Calculated properties

Q: What does GFN1-xTB (tight binding) give for Ga4P2AsSb (P3m1, trigonal) (under uniaxial strain of +1% in the [1-100] direction)?
A: The mean atomic volume is 24 A^3/atom.

Q: What does rSCAN give for ordered MgS0.5Se0.5 (P-4m2, tetragonal) (+0.5% isotropic strain within the (100) plane)?
A: The mean atomic volume is 24 A^3/atom.

Q: What does PET-OMat-S (machine-learned potential) give for Nb3CuRh2 (C2/m, monoclinic)?
A: The mean atomic volume is 16 A^3/atom.

Task: estimate the r²SCAN result for Fe2Co3Pd (P4mm, tetragonal).
Answer: mean atomic volume 12 A^3/atom

Q: What does LDA give for Zn2SnPbSb4 (I-4, tetragonal) (at 6 GPa)?
A: The mean atomic volume is 28 A^3/atom.

Task: estimate the PBEsol result for W3Cr5 (P4/mmm).
Answer: mean atomic volume 13 A^3/atom

Task: estimate the LAK result for TaIr (P4/mmm).
Answer: mean atomic volume 16 A^3/atom
Measurements on TaIr (Pmma) find a volume of 15.47 Å³/atom (diffraction).

Task: estimate the r²SCAN result for RbClF (I4/mmm).
Answer: mean atomic volume 25 A^3/atom

Q: What does MACE-MPA-0 (machine-learned potential) give for PdAgO2 (R-3m, rhombohedral)?
A: The mean atomic volume is 14 A^3/atom.

Q: What does vdW-DF3-opt2 give for lithium fluoride (I4/mmm, tetragonal)?
A: The mean atomic volume is 10 A^3/atom.
In the lab, LiF (Fm-3m) shows a volume of 8.17 Å³/atom (diffraction).

Q: What does PBE0 give for Ag2InGaSe4 (I-4)?
A: The mean atomic volume is 27 A^3/atom.

Q: What does MACE-MPA-0 (machine-learned potential) give for CaCuP (P63/mmc, hexagonal)?
A: The mean atomic volume is 18 A^3/atom.